We ran DFT-r2SCAN on Mn2Sb2O7 [Fd-3m] and found that its maximum atom-resolved spin moment is 4.590 μB.
When PdBi2MnO6 [C2/c, #15] is calculated with PBE+U, the maximum atom-resolved spin moment is 4.420 μB.
When a freestanding sheet of nickel(II) chloride (NiCl2) (+1.2% biaxial strain in its plane) is calculated with DFT-PBEsol, the maximum atom-resolved spin moment is 1.450 μB, the strain energy Es is 1.623 meV atom⁻¹ and the average in-plane stress (tensile positive) is 0.841 N/m.
When Rh3Co2Sn2P [Pbam, #55] is calculated with DFT-PBE, the maximum atom-resolved spin moment is 0.000 μB.
When spinel MnCr2S4 [Fd-3m] is calculated with DFT-PBEsol (remark: not the ground state), the maximum atom-resolved spin moment is 4.098 μB. Measurements on it find an ordered moment of 4.7 μB (powder, for Mn, 4.2 K, neutron diffraction).
We ran DFT-HSE06 on spinel CoFe2O4 [Fd-3m] and found that its maximum atom-resolved spin moment is 4.069 μB.
When ScCo3Al9 [R32, #155] is calculated with DFT-PBE, the maximum atom-resolved spin moment is 0.000 μB.
When Na2CoFeF6 [C2/m, #12] is calculated with DFT-PBEsol, the maximum atom-resolved spin moment is 3.765 μB.